First-principles data

FeO [Fm-3m], +0.8% biaxial strain in the (111) plane / GGA-PBEsol / average volume per atom 9.6 A^3/atom [experiment: unstrained FeO (Fm-3m): volume = 10.12 Å³/atom (298 K, diffraction)]
ordered W0.5Mo0.5O2 [P-6m2] / rev-vdW-DF2 / min. optical phonon freq. at Γ (imag. as negative) 23.82 cm^-1
Pt4Pd [C2/m] / LDA / calculated band-gap energy 0.00 eV
Mn2Fe2Ni [Fmm2] / MEAM (force field) (remark: without LO-TO splitting) / maximum zone-center phonon frequency (no LO-TO splitting) 262 cm^-1
BaFe2Cr2O8 [R-3] / PBE+U / average volume per atom 13.4 A^3/atom
SnS2 [I-42d] / optB88-vdW (remark: doubtful: it relaxed to a cell whose proportions differ from the given one's by over 8%) / average volume per atom 27.7 A^3/atom
W6C5 [C2/m] / PET-OMat-S (machine-learned potential) / average volume per atom 11.0 A^3/atom
LuNbO4 [P-4m2] / r2SCAN+D3(BJ)-ATM (remark: without LO-TO splitting) / maximum zone-center phonon frequency (no LO-TO splitting) 661 cm^-1
Fe9CoPt2 [P2/m] / LDA / density of states within about 0.4 eV of the Fermi energy 1.033 states/eV per atom / spin polarisation of the electronic states near the Fermi level -31.53 % / largest on-site spin moment 2.616 μB
SiO2 [C2], +2% biaxial strain in (001), no Poisson relaxation / GGA-PBE / calculated band-gap energy 5.44 eV [experiment: unstrained SiO2 (amorphous, fused silica): band gap = 8.9 eV]
MgRu2 [Fd-3m] / GGA-PBEsol / elastic constant C44 64.71 GPa / largest on-site spin moment 0.420 μB / isotropic Poisson ratio (VRH) 0.414
PdCuSnBi [Pmm2] / PET-OMat-S (machine-learned potential) / Hill shear modulus 22.47 GPa / polycrystalline Young's modulus (Hill) 61.52 GPa / isotropic Poisson ratio (VRH) 0.369 / longitudinal acoustic velocity (polycrystalline average) 3.348 km s⁻¹ / aggregate shear-wave velocity VS 1.526 km s⁻¹ / elastic-constant Debye temperature TD 184.4 K